First-principles data

GGA-PBE predicts that Ce1 Ni2 Sb2 (space group #129) has a density of 8.30 g/cm3, a ΔE vs. competing phases of 39 meV/atom, a cohesive energy of the solid of 4.47 eV per atom and an electronic density of states at the Fermi level N(EF) of 1.45 per eV per atom.
r²SCAN gives Cu3 O4 Sr1 (space group #65) a net magnetization of 0.00 μB/atom.
When MnPd5P (P4/mmm) is measured, the saturation moment per atom is 0.5714 μB (anti-CeCoIn5-type tetragonal, powder, 2 K, isothermal magnetization). r²SCAN gives MnPd5P (space group P4/mmm) a net magnetization of 0.66 μB/atom.
HSE gives Bi4 Ni3 Th3 (space group #220) a theoretical direct band gap of 1.18 eV.
r2SCAN+rVV10 predicts that ilmenite-type LiNbO3 (space group R-3) has a net magnetization of 0.00 μB/atom.
HSE gives B1 Bi1 O3 (space group #160) a theoretical direct band gap of 4.65 eV.
GGA-PBE predicts that B2 Ge1 O6 Sr1 (space group #1) has a density of 4.14 g/cm3, a ΔE vs. competing phases of 58 meV/atom and a cohesive energy of the solid of 5.99 eV per atom.
r²SCAN gives Be1 Mn2 Ti2 Zn1 (space group #12) a ΔHf of -0.13 eV per atom.
GGA-PBE predicts that Cs2 F6 Fe1 (space group #139) has a theoretical band gap of 0.36 eV.
r2SCAN+U gives Sr2MnInO5 (space group Ima2) (remark: the magnetic order is undecided) a maximum on-site magnetic moment of 3.23 μ_B, a magnetization of 0.35 T and an energy gain of the FM state over the most stable alternative spin configuration of 0.0 meV per magnetic atom.
r²SCAN gives Ag1 F6 Li1 Zn1 (space group #163) a ΔHf of -2.09 eV per atom.
r²SCAN predicts that PbEu2SnTe4 (space group P4/mmm) has a net magnetization of 0.00 μB/atom.